Computed values

O₄RuTi (Cmmm, no. 65), lattice parameters set to ZrTiO₄ values by GGA-PBEsol → density of states within about 0.2 eV of the Fermi energy 0.670 states/eV per atom, near-EF spin polarization -13.48 %, largest local magnetic moment (spin contribution) 0.297 μ_B
GeIrLa (I4₁md, no. 109), [001] axis strained by +1.6%, remaining dimensions unchanged by r²SCAN → density of states within about 0.2 eV of the Fermi energy 0.453 states/eV per atom, E(ε) − E(0) 3.748 meV atom⁻¹, σ (uniaxial, tension positive) 3.106 GPa
GePd₄Si₃ (Pm, no. 6), (001) biaxial strain, ε = +3.6% by WC → density of states within about 0.2 eV of the Fermi energy 0.237 states/eV per atom
B2 AlRu, lattice parameters set to TiRu values by GGA-PBEsol → density of states within about 0.2 eV of the Fermi energy 0.874 states/eV per atom, avg. Fermi velocity vF 5.137 10⁵ m/s, isotropic shear modulus μ (Hill approximation) 92.85 GPa, E_Hill 233.8 GPa, single-crystal elastic constant C11 260.6 GPa, single-crystal elastic constant C12 112.5 GPa [expt.: unstrained AlRu (Pm-3m): shear modulus 106 GPa (polycrystal, experimental column of Table 8); unstrained AlRu (B2, Pm-3m): Young's modulus 267 GPa]
AlIrPt (P3m1, no. 156) by r²SCAN+rVV10 → density of states within about 0.2 eV of the Fermi energy 0.345 states/eV per atom, avg. Fermi velocity vF 7.574 10⁵ m/s
N₃NbZr₂ (Immm, no. 71) by vdW-DF-cx → density of states within about 0.2 eV of the Fermi energy 0.357 states/eV per atom
TaSi4C3Ge2 (R3m) by r²SCAN → density of states within about 0.2 eV of the Fermi energy 0.349 states/eV per atom
WAs (P63mc) by GGA-PBE → density of states within about 0.2 eV of the Fermi energy 0.915 states/eV per atom, avg. Fermi velocity vF 3.625 10⁵ m/s
CGeSn₄ (P3m1, no. 156) by LAK → density of states within about 0.2 eV of the Fermi energy 0.165 states/eV per atom
AlC₂Cr₄Sn (P6̄m2, no. 187) by GGA-PBEsol → density of states within about 0.2 eV of the Fermi energy 0.940 states/eV per atom, near-EF spin polarization -6.53 %, largest local magnetic moment (spin contribution) 0.501 μ_B
Ba₂N (R3̄m, no. 166) by rSCAN → density of states within about 0.2 eV of the Fermi energy 0.537 states/eV per atom, avg. Fermi velocity vF 3.059 10⁵ m/s
HfN₅NbTi₃ (R3m, no. 160), (0001) biaxial strain, ε = +0.5% by r²SCAN → density of states within about 0.2 eV of the Fermi energy 0.406 states/eV per atom
MgReSe₆Sr₂ (Fm3̄m, no. 225) by GGA-PBE → density of states within about 0.2 eV of the Fermi energy 0.786 states/eV per atom
Fe₅Pd (P3̄m1, no. 164), lattice parameters set to Fe₅Ni values by GGA-PBEsol → density of states within about 0.2 eV of the Fermi energy 1.273 states/eV per atom, near-EF spin polarization -57.21 %, largest local magnetic moment (spin contribution) 2.687 μ_B
BiLi₃ (P6₃/mmc, no. 194) by GGA-PBEsol (remark: doubtful: the average over energy may be far from the value at the Fermi level itself, and can even change the other way) → density of states within about 0.2 eV of the Fermi energy 0.163 states/eV per atom
Ni4Si3Ge (Pm), -1.5% biaxial strain in the (010) plane by GGA-PBEsol → density of states within about 0.2 eV of the Fermi energy 0.272 states/eV per atom
Cr₃N₄Zr (Cmmm, no. 65) by GGA-PBEsol (remark: not the ground state; doubtful) → density of states within about 0.2 eV of the Fermi energy 0.493 states/eV per atom, near-EF spin polarization 39.83 %
Hf3C2 (P63/mmc), at 8 GPa by GGA-PBE → density of states within about 0.2 eV of the Fermi energy 0.221 states/eV per atom
MgNbO₃ (Pm3̄m, no. 221) by GGA-PBEsol → density of states within about 0.2 eV of the Fermi energy 0.273 states/eV per atom
CdMg₃ (Pm3̄m, no. 221) by DFT-LDA → density of states within about 0.2 eV of the Fermi energy 0.422 states/eV per atom, avg. Fermi velocity vF 10.62 10⁵ m/s
Al₂Ni (Immm, no. 71), (001) biaxial strain, ε = -0.8% by RPBE → density of states within about 0.2 eV of the Fermi energy 0.285 states/eV per atom, avg. Fermi velocity vF 7.502 10⁵ m/s, E(ε) − E(0) 1.029 meV atom⁻¹, direction-averaged in-plane stress σip (positive for tension) -1.155 GPa
CoFe₂Pt (Pmmm, no. 47) by PW91 → density of states within about 0.2 eV of the Fermi energy 0.989 states/eV per atom, avg. Fermi velocity vF 3.136 10⁵ m/s, near-EF spin polarization -65.90 %, largest local magnetic moment (spin contribution) 2.736 μ_B
NiCoB2 (Pmn21) by AM05 → density of states within about 0.2 eV of the Fermi energy 0.464 states/eV per atom
Te₄TiZr, isolated sheet, strained +1.5% along both in-plane axes by GGA-PBEsol (remark: doubtful) → density of states within about 0.2 eV of the Fermi energy 0.313 states/eV per atom
Ge₂Ni₃RuSi₂ (Pm, no. 6), (001) biaxial strain, ε∥ = -3%, ε⊥ = 0 by GGA-PBE → density of states within about 0.2 eV of the Fermi energy 0.249 states/eV per atom, E(ε) − E(0) 30.06 meV atom⁻¹, direction-averaged in-plane stress σip (positive for tension) -12.91 GPa
cubic perovskite SrNbO3 (Pm-3m) by GGA-PBEsol → density of states within about 0.2 eV of the Fermi energy 0.248 states/eV per atom
B2 RuSi, under 3 GPa by GGA-PBEsol → density of states within about 0.2 eV of the Fermi energy 0.128 states/eV per atom
C₄GeSi₅ (R3m, no. 160), under 2.5 GPa by GGA-PBE (remark: doubtful: the cell's symmetry or starting geometry may have kept it from a lower structure) → density of states within about 0.2 eV of the Fermi energy 0.219 states/eV per atom
PtSe₄Ti (C2/m, no. 12) by DFT-LDA → density of states within about 0.2 eV of the Fermi energy 0.281 states/eV per atom
TaNb3P4 (C2/m) by r²SCAN → density of states within about 0.2 eV of the Fermi energy 0.694 states/eV per atom
CaCu5-type LaNi₅, (0001) biaxial strain, ε = -0.8% by PW91 → density of states within about 0.2 eV of the Fermi energy 0.930 states/eV per atom, near-EF spin polarization -33.93 %, largest local magnetic moment (spin contribution) 0.333 μ_B
PtAgSnSb (Pmn21) by GGA-PBE → density of states within about 0.2 eV of the Fermi energy 0.483 states/eV per atom